BAlAsSb (P3m1)
functional: DFT-PBEsol
N(E) within ~0.2 eV of E_F: 0.239 states/eV per atom
average Fermi velocity: 5.601 10⁵ m/s

Al4Sb3P (P-43m)
functional: MACE-MPA-0 (machine-learned potential)
remark: without LO-TO splitting
highest phonon wavenumber at q = 0 (without LO–TO splitting): 339 1/cm

AlBi2FeO6 (R3)
functional: DFT (r2SCAN)
net magnetic moment μ: 0.5 μB per atom

DyPr2Ni3Ge6 (R-3m)
functional: DFT-PBE
a-axis lattice constant: 5.567 Å
lattice parameter c: 24.19 Å

tetradymite-type Sb2SeTe2 (R-3m), [0001] axis strained by +3.6%, remaining dimensions unchanged
functional: PBE+D3(BJ)
calculated band gap E_g: 0.0 eV
lab value: unstrained Sb2SeTe2 (R-3m): band gap 0.34 eV (296 K, optical transmission)

Ca3Hf3Cd2C2 (P-4m2), +3% biaxial strain in the (001) plane
functional: LAK
calculated band gap E_g: 0.0 eV

CeCu3GaAl (P2/m)
functional: DFT (LDA)
smallest first-neighbour distance of aluminum: 2.495 Å
maximum distance from Al to its first-shell neighbors: 2.601 Å

Cu2CoSnSe4 (C2)
functional: DFT-PBEsol
net magnetic moment μ: 0.0 μB per atom

NiO (R-3m), [11-20] axis strained uniaxially by -1%
functional: rigid-ion Morse (force field)
mean atomic volume: 9 Å³/atom
lab value: unstrained NiO (Fm-3m): volume 9.11 Å³/atom (diffraction)

C49 TiSi2 (Cmcm)
functional: DFT-PBEsol
mean atomic volume: 14 Å³/atom
lab value: TiSi2 (Fddd): volume 14.14 Å³/atom (diffraction)

In2BAl3N6 (Cm)
functional: HSE06@PBE
calculated direct band gap: 2.771 eV

CuFeSe2 (P3m1), under biaxial strain of -0.75% in the (0001) plane
functional: DFT-PBE
N(E) within ~0.2 eV of E_F: 1.032 states/eV per atom
average Fermi velocity: 2.013 10⁵ m/s
spin polarization around the Fermi energy: -34.45 %
highest spin magnetic moment among all atomic sites: 3.131 μ_B
E(ε) − E(0): 0.559 meV atom⁻¹
average in-plane normal stress (+ tensile, − compressive): -0.549 GPa

Hf2CrN3 (P-3m1), under biaxial strain of +1.5% in the (0001) plane
functional: DFT-PBE
remark: doubtful
net magnetic moment μ: 0.3 μB per atom

Pb5Ge3O8 (Cm)
functional: PBE0@PBE
calculated band gap E_g: 2.5 eV

Al2CS (R3m), under biaxial strain of -2.4% in the (0001) plane
functional: DFT-PBE
remark: doubtful
hole effective mass (harmonic mean over directions): 0.504 m0

LaPb2TaO6 (C2/m), +3% biaxial strain in (001), no Poisson relaxation
functional: DFT-PBE
electron effective mass: 0.36 m0

NbN (Fm-3m), in the HfN lattice
functional: PET-OMat-S (machine-learned potential)
speed of sound (longitudinal, polycrystalline): 6.630 km s⁻¹
transverse elastic wave velocity in the polycrystal: 3.213 km s⁻¹
θ_D from elastic constants: 474.2 K
lab value: unstrained NbN (Fm-3m): Debye temperature 363 K (calorimetric, heat capacity); unstrained NbN (hexagonal epsilon-NbN, P63/mmc): longitudinal speed of sound 8.77 km/s (ceramic, 300 K, ultrasonic interferometry), transverse speed of sound 4.91 km/s (ceramic, 300 K, ultrasonic interferometry)

AlIn2GaO6 (R3), -4.5% biaxial strain in the (0001) plane
functional: DFT-PBE
mean atomic volume: 11 Å³/atom

PbSnI4 (R-3m)
functional: optB88-vdW
hole effective mass (harmonic mean over directions): 0.851 m0

NbWMo2Se8 (Pmm2), under biaxial strain of +3% in the (010) plane
functional: PBE+D3(BJ)
maximum distance from W to its first-shell neighbors: 2.558 Å
out-of-plane strain normal to (010): -1.284 %

TlBPAs (R3m)
functional: PET-OMAD-S (machine-learned potential)
enthalpy of formation: 0.3 eV atom⁻¹

GeSnO4 (F-43m)
functional: GW (G₀W₀@PBE)
calculated direct band gap: 4.387 eV

BiAlO3 (Imma)
functional: AM05
remark: doubtful: it includes the strain energy of another functional's geometry
enthalpy of formation: -2.1 eV atom⁻¹

Ag2CuSn (P3m1), under 5 GPa pressure
functional: DFT (LDA)
mean atomic volume: 16 Å³/atom

SiO2 (P6222), +0.5% uniaxial strain along [0001]
functional: hybrid DFT (HSE06)
calculated band gap E_g: 7.5 eV
lab value: unstrained SiO2 (quartz, P3121): band gap 9.0 eV (approximate)

Sn3SiSe8 (C2/m)
functional: DFT (LDA)
enthalpy of formation: -0.2 eV atom⁻¹

Sc4AlN5 (R-3m)
functional: PET-OMat-S (machine-learned potential)
remark: without LO-TO splitting
highest phonon wavenumber at q = 0 (without LO–TO splitting): 667 1/cm

CsGaS2-mC16 (C2/c), [010] axis strained uniaxially by -1%
functional: DFT-PBE
calculated band gap E_g: 3.0 eV

Cr2F5 (C2/c), ferromagnetic
functional: DFT-PBE
a-axis lattice constant: 8.090 Å
unit-cell parameter b: 7.506 Å
lattice parameter c: 7.208 Å
calculated density: 3.534 g/cm³
⟨d_NN⟩: 1.939 Å
lattice parameter β (conventional cell): 121.3 degrees
lab value: Cr2F5 (C2/c): a = 7.753, b = 7.523, c = 7.448 Å (2 K, neutron powder diffraction, on the paper's own axes)

ZrSi5N8 (Pm)
functional: GLLB-SC
hole effective mass (harmonic mean over directions): 1.439 m0

GaP (R-3m)
functional: DFT (r2SCAN)
remark: doubtful: it includes the strain energy of another functional's geometry
energy relative to wurtzite: 140.4 meV atom⁻¹

PtSi (Pmmn)
functional: MACE-MPA-0 (machine-learned potential)
total energy with respect to the P213 structure: -145.8 meV atom⁻¹